First-principles data

With WC, we obtain for tetragonal tin(IV) oxide (SnO2) (#137) a calculated smallest direct gap of 0.709 eV. Experimentally, SnO2 (P42/mnm) has a band gap of 3.5 eV (approximate).
With PBEsol, we obtain for LaLuO3 (P3m1) (+3% biaxial strain in the (0001) plane) a calculated smallest direct gap of 3.647 eV. As measured, LaLuO3 (Pnma) has an optical gap of 5.6 eV (at an unstated temperature, on a single crystal).
With PBE, we obtain for orthorhombic W3MoO12 (#47) (+0.5% uniaxial strain along [100]) a calculated smallest direct gap of 0.391 eV.
With PBEsol, we obtain for tetragonal TiWO5 (#107) (on the lattice of SnWO5) a calculated smallest direct gap of 0.668 eV.
Calculations on tetragonal Cs2SrV4O12 (#123) (at 3 GPa) with PBEsol yield a calculated smallest direct gap of 2.620 eV.
Calculations on cubic BaSrHfTiO6 (#216) (-2.4% biaxial strain in the (001) plane, other dimensions held) with LDA+U yield a calculated smallest direct gap of 2.768 eV.
Calculations on ZrO2 (Pca21) (-1% biaxial strain in the (001) plane) with HSE06@PBE yield a calculated smallest direct gap of 6.002 eV. In experiments on unstrained ZrO2 (monoclinic, P21/c), the smallest direct gap is 5.3 eV (electron energy loss spectroscopy).
With r2SCAN, we obtain for rhombohedral TlLuTe2 (#166) a calculated smallest direct gap of 1.985 eV.
With mBJ, we obtain for tetragonal lutetium orthoniobate (LuNbO4) (#115) (at 16 GPa) a calculated smallest direct gap of 2.505 eV.
With HSE06, we obtain for cubic thallium calcium chloride (TlCaCl3) (#221) (on the lattice of CsCaCl3) a calculated smallest direct gap of 5.323 eV.
Calculations on orthorhombic Cs2Ge2Cl5Br (#65) with HSE06@PBE yield a calculated smallest direct gap of 1.116 eV.
Calculations on h-BN (P63/mmc) (-3% biaxial strain in the (0001) plane) with GW (G₀W₀@PBE) yield a calculated smallest direct gap of 5.466 eV. Experiment gives BN (hexagonal (layered), P63/mmc) a smallest direct gap of 6.42 eV (film, 300 K, photocurrent excitation spectroscopy).